* lead niobium titanium oxide (Pb2NbTiO6) (P4/mmm), (110) in-plane biaxial strain of +3.6%: LDA unit-cell parameter a 3.964 angstrom, cell parameter along the c axis 8.186 angstrom, crystal density 8.425 g/cm3, mean nearest-neighbour distance 2.138 angstrom, minimum distance from Ti to its nearest neighbors 1.982 angstrom, longest Ti–neighbour distance in the first coordination sphere 2.035 angstrom
* SnSi3CGe3 (Amm2), uniaxial strain ε = +2% along [010]: PBEsol density of states within about 0.2 eV of the Fermi energy 0.250 states/eV per atom
* RuCuAl12 (Amm2), at 5 GPa: PET-OMat-S (machine-learned potential) atomic volume 15.2 Å³ per atom
* Be3ZnSSe3 (R3m): PBEsol0 calculated direct gap Eg,dir 4.079 eV
* AgAlTe2 (silver aluminum ditelluride) (Amm2), at 0.5 GPa: PBE+D3(BJ) longest Ag–neighbour distance in the first coordination sphere 2.936 angstrom, relative change in volume ΔV/V0 -1.450 %
* titanium vanadium oxide (TiVO4) (P-42_1m), uniaxial strain ε = -2% along [001]: PBEsol atomic volume 9.9 Å³ per atom
* cesium rubidium osmium oxide (CsRbOs4O12) (I-4m2): PBEsol lowest zone-center optical phonon frequency (negative if imaginary) -70.42 1/cm
* titanium tungsten iridium silicide (Ti4W3IrSi8) (Pm): PBEsol density of states within about 0.4 eV of the Fermi energy 0.633 states/eV per atom
* lanthanum yttrium aluminum oxide (LaY2AlO6) (P3m1): PBEsol crystal density 5.686 g/cm3, mean nearest-neighbour distance 2.178 angstrom, unit-cell parameter a 3.616 angstrom, cell parameter along the c axis 11.34 angstrom, mean Al-site bond distance (CN = 4) 2.039 angstrom
* KMg2Ga (F-43m): r2SCAN ΔHf 0.20 eV per atom
* scandium yttrium nitride (Sc4Y3N7) (Cm): PBE (remark: doubtful: the gap is so narrow that the bands may be crossed or inverted) calculated direct gap Eg,dir 0.535 eV
* cubic perovskite barium metatitanate, sheared by +2.25% between the [110] and [001] axes: PET-OMAD-S (machine-learned potential) (remark: without LO-TO splitting) maximum zone-center phonon frequency (no LO-TO splitting) 463 1/cm; vs experimental value: unstrained BaTiO3 (tetragonal perovskite, P4mm): highest zone-centre phonon 520 cm⁻¹ (powder, 300 K, Raman spectroscopy)
* scandium gallium aluminum nitride (ScGaAl2N4) (P-42m), (001) in-plane biaxial strain of +0.8%: PBEsol low-frequency dielectric constant 10.5
* WS (tungsten monosulfide) (P-6m2): r2SCAN atomic volume 14.4 Å³ per atom
* strontium zirconium titanium oxide (Sr2ZrTiO6) (Pmm2): PBE (remark: without LO-TO splitting) maximum zone-center phonon frequency (no LO-TO splitting) 736 1/cm
* strontium hafnium tin oxide (Sr3Hf2SnO9) (P4/mmm), at 2.5 GPa: PET-OMat-S+D3(BJ) (machine-learned potential) atomic volume 13.6 Å³ per atom
* NbZr2TiSi4 (Pm): SevenNet-0 (machine-learned potential) atomic volume 16.5 Å³ per atom
* Ir-Cu-Al compound IrCuAl (C2/m), at 8 GPa: r2SCAN unit-cell parameter a 8.600 angstrom, unit-cell edge length b 4.165 angstrom, cell parameter along the c axis 4.966 angstrom, crystal density 12.30 g/cm3, mean nearest-neighbour distance 2.477 angstrom, minimum distance from Ir to its nearest neighbors 2.479 angstrom
* ZrSiC2 (P6_3mc), +3% biaxial strain in (0001), no Poisson relaxation: HSE06 calculated bandgap energy 1.66 eV
* Te3MoO12 (P4/m): r2SCAN ΔHf -1.13 eV per atom
* Si4CSn3 (Pm), under uniaxial strain of +3% in the [010] direction, other dimensions fixed: PET-MAD-S 1.6 (machine-learned potential) strain energy 6.753 meV atom⁻¹, tension-positive uniaxial stress 3.217 GPa
* SnSi4Ge5 (I-4): GLLB-SC hole effective mass (harmonic mean over directions) 0.143 m_0
* niobium tungsten selenide (NbW3Se8) (Pmm2), (010) in-plane biaxial strain of -3%: GFN1-xTB (tight binding) density of states within about 0.4 eV of the Fermi energy 0.328 states/eV per atom, strain energy 19.15 meV atom⁻¹, average of the two in-plane principal stresses (tension taken as positive) -5.621 GPa
* stishovite (silicon(IV) oxide): PBEsol single-crystal elastic constant C33 709.6 GPa, single-crystal elastic constant C44 234.5 GPa, νH 0.216, polycrystalline longitudinal sound velocity 11.65 km/s, polycrystalline transverse sound velocity 7.015 km/s, θD from the mean sound velocity 1157 K; vs experimental value: C33 776 GPa (stishovite (rutile structure), 298 K), C44 258 GPa (stishovite, Brillouin scattering), Poisson's ratio 0.204 (ultrasonic sound velocities), longitudinal speed of sound 11.78 km/s (stishovite, polycrystal, 298 K, ultrasonic interferometry), transverse speed of sound 7.17 km/s (at room temperature, by ultrasonic measurement, on a sintered polycrystal), Debye temperature 1217 K (stishovite, from elastic constants, from room-temperature mean sound velocity)